We ran HSE06 on Br2CuLi (I-42d, tetragonal) and found that its calculated band gap is 3.49 eV. We ran HSE06 on Mg2Co3MnS8 (R-3m) and found that its calculated band gap is 0.00 eV. We ran HSE06 on Ag3Cl4Cu (I-42m, tetragonal) and found that its calculated band gap is 1.93 eV. When CuInSnSe4 (I-4) is calculated with HSE06, the calculated band gap is 1.26 eV. Experimentally, CuInSnSe4 (tetragonal) has a band gap of 0.71 eV. We ran r2SCAN+rVV10 on RbNa2LaCl6 (R3) and found that its calculated band gap is 5.07 eV. We ran HSE06 on At5Ce4P (C2/m, monoclinic) and found that its calculated band gap is 0.00 eV. When C10H12N2O10Zn2 (P21/c, monoclinic) is calculated with HSE06, the calculated band gap is 4.45 eV. When Cu2I3Rb (Pnma, orthorhombic) is calculated with HSE06, the calculated band gap is 3.62 eV. When C10H10Cl2N2 (P-1, triclinic) is calculated with HSE06, the calculated band gap is 4.53 eV. We ran HSE06 on EuNaO6Ti2 (Pmn21, orthorhombic) and found that its calculated band gap is 2.94 eV. We ran HSE06 on SRO (C2/m, monoclinic) and found that its calculated band gap is 1.77 eV. Experiment gives SrRuO3 (Pnma) a band gap of 0 eV (a metal, no gap). We ran r²SCAN on CaNiCu2 (R3m) and found that its calculated band gap is 0.00 eV. We ran r²SCAN on niobium(V) oxide (P212121, orthorhombic) and found that its calculated band gap is 3.56 eV. In experiments on Nb2O5 (phase not stated), the band gap is 3.4 eV (approximate). When RaGdAgS3 (C2/m) is calculated with HSE06, the calculated band gap is 2.01 eV. When (NH4)2C4O4 (C2/m) is calculated with HSE06, the calculated band gap is 4.37 eV. When FeGa2Hf (Pnma, orthorhombic) is calculated with r²SCAN, the calculated band gap is 0.00 eV. When Nb9O25P (C2, monoclinic) is calculated with HSE06, the calculated band gap is 3.71 eV. We ran HSE06 on RbMn(SO4)2 (C2/m) and found that its calculated band gap is 3.06 eV. We ran r2SCAN+rVV10 on CeNaTe2 (R-3m, rhombohedral) and found that its calculated band gap is 0.99 eV. When chalcopyrite cadmium germanium arsenide (I-42d, tetragonal) is calculated with GW (G0W0@HSE06), the calculated band gap is 0.62 eV. In the lab, it shows a band gap of 0.53 eV (0 K). We ran HSE06 on CrNb2O6 (C2/m) and found that its calculated band gap is 2.40 eV. We ran r²SCAN on Cu5GaSc6 (Cmmm, orthorhombic) and found that its calculated band gap is 0.00 eV. When K2Co(SeO4)2·2H2O (P-1, triclinic) is calculated with HSE06, the calculated band gap is 4.62 eV. We ran HSE06 on AgCrP2S6 (P2/c) and found that its calculated band gap is 2.23 eV. In the lab, it shows an optical gap of 1.32 eV (300 K, absorption onset from transmission and reflection).